Simulation summary

MACE-MPA-0 (machine-learned potential) predicts that Pt2NiPdSi4 (Pm) (2 + 2 superlattice) has a volume of 14.4 Å³/atom.
SevenNet-0 (machine-learned potential) predicts that Ta2NbVC2 (P3m1, No. 156) (1/1 superlattice) has a volume of 13.5 Å³/atom.
PBE+D3(BJ) predicts that ZrSnS4 (P2/m) has a volume of 22.3 Å³/atom.
GFN1-xTB (tight binding) predicts that fluorite-type CoSi2 (Fm-3m, No. 225) has a volume of 13.7 Å³/atom. Experimentally, it has a volume of 12.87 Å³/atom (diffraction).